DFT results

Within r2SCAN, B3Ni7 [P63mc, no. 186] is found to have a ρ of 8.23 g/cc, a signed distance to the hull of all other phases (positive above) of 15 meV per atom, a cohesive energy (E_coh) of 5.37 eV atom⁻¹ and a total density of states (TDOS) at EF of 0.48 per eV per atom.
The (10-11) surface of Ca2Au17 [R-3m] was studied in r2SCAN, where its surface energy equals 0.81 J m⁻².
MnRu5Ti6 [Immm, no. 71] was studied in r2SCAN, where its mean atomic volume equals 14.2 Å³ per atom.
Within HSE06, HgSe4Zn3 [I-42m, no. 121] is found to have a magnetization M of 0.00 μB/atom.
Within r2SCAN, YZn10Al2 [Fmmm] is found to have a magnetization M of 0.00 μB/atom.
Within r2SCAN, Li3AgSe2 [Ibam] is found to have a mean atomic volume of 19.8 Å³ per atom.
Within r2SCAN, the (100) CoLa3Si2 surface [Pnma, no. 62] is found to have an electron work function of 2.83 eV.
the (110) CaGa2N4Sn surface [I-42m, no. 121] was studied in r2SCAN, where its E_vac − E_VBM equals 5.21 eV.
Fe3NiP2 [Pmc21] was studied in r2SCAN, where its shear modulus equals 98 GPa and its Young's modulus (Y) equals 256 GPa.
Within r2SCAN, BaPtSi3 [I4mm] is found to have a mean atomic volume of 19.7 Å³ per atom.
Ce2InRu2 [Cmmm, no. 65] was studied in r2SCAN, where its bulk modulus equals 99 GPa.
Ag6F12Si [R-3, no. 148] was studied in r2SCAN, where its ρ equals 5.49 g/cc, its signed distance to the hull of all other phases (positive above) equals 9 meV per atom, its cohesive energy (E_coh) equals 3.51 eV atom⁻¹ and its total density of states (TDOS) at EF equals 0.40 per eV per atom.
Within r2SCAN, the (111) surface of Ni3Si [Pm-3m] (no spin) is found to have an electron work function of 5.08 eV.
Within r2SCAN, Ni3Sc4Sn4 [R3, no. 146] is found to have an E_f of -0.35 eV atom⁻¹.
Within HSE06, with r2SCAN's spin-orbit correction, La3CuSnSe7 [P63] is found to have a calculated band-gap energy (Eg) in the PV cell of 2.18 eV.
BBiO3 [P21/c, no. 14] was studied in r2SCAN, where its E_f equals -1.98 eV atom⁻¹.
Within HSE06, BO5PSr [P3121, no. 152] is found to have a mean atomic volume of 11.7 Å³ per atom. Measurements on BO5PSr (P3121) find a volume of 11.75 Å³/atom (diffraction).
Al3SiSr2 [Pmm2, no. 25] was studied in r2SCAN, where its shear modulus equals 40 GPa and its Young's modulus (Y) equals 94 GPa.
GaInO5Zn2 [P63/mmc, no. 194] was studied in r2SCAN, where its shear modulus equals 57 GPa and its Young's modulus (Y) equals 154 GPa.
MnF2 [Fm-3m] was studied in r2SCAN+U, where its bulk modulus equals 116 GPa. Measurements on MnF2 (rutile, P42/mnm) find a bulk modulus of 88.8 GPa (300 K, adiabatic, Hill average of single-crystal constants, pulse ultrasonic).
the (010) Sn3Ti2 surface [Cmce, no. 64] was studied in r2SCAN, where its electron work function equals 4.40 eV.
Within r2SCAN, the (110) CuMnO6Te surface [P42nm, no. 102] is found to have an electron work function of 6.80 eV.
the (331) Bi2O7Ru2 pyrochlore surface was studied in r2SCAN, where its surface energy equals 0.93 J m⁻².
CuIn3Sb2Te2 [P-4m2, no. 115] was studied in HSE06, where its calculated band-gap energy equals 0.49 eV.
the (210) CsCl-type CaO surface was studied in r2SCAN (remark: perhaps lowered by a distortion), where its surface energy equals 0.64 J m⁻². Experiment gives CaO (Fm-3m) a mean surface energy of 1.31 J/m² (296 K, total surface energy, heat of solution).
La2Se4Sr [I-42d, no. 122] was studied in HSE06, where its magnetization M equals 0.00 μB/atom.
Within r2SCAN, GeTc2V [Fm-3m, no. 225] is found to have a magnetization M of 0.00 μB/atom.
Within the RPA on formation and cohesion (on r2SCAN's orbitals), Ca2HSb [P4/nmm, no. 129] is found to have an E_f (RPA) of -0.98 eV atom⁻¹ and a cohesive energy in the random-phase approximation of 3.02 eV atom⁻¹.
V7O13 [P1] was studied in r2SCAN+U, where its E_f equals -2.49 eV atom⁻¹. As measured, V7O13 (P-1) has a formation enthalpy of -4811.5 kJ/mol, or -2.4934 eV/atom (298 K).
Within r2SCAN+DMFT at 600 K with a fixed double counting, Co4Fe3Ge [P4/mmm, no. 123] (double counting: fixed, bands: r2scan, kelvin: 600) is found to have a smaller of the magnetic-ion shares of the valence and conduction band edge states in DMFT, taken as 0 when no gap exists or a wide band sets it of 0.00 %.
Li5Mn3O10Ti2 [P-1, no. 2] was studied in r2SCAN+U, where its shear modulus equals 71 GPa and its Young's modulus (Y) equals 178 GPa.
In3Rh2Ti3 [P-62m, no. 189] was studied in r2SCAN, where its E_f equals -0.56 eV atom⁻¹.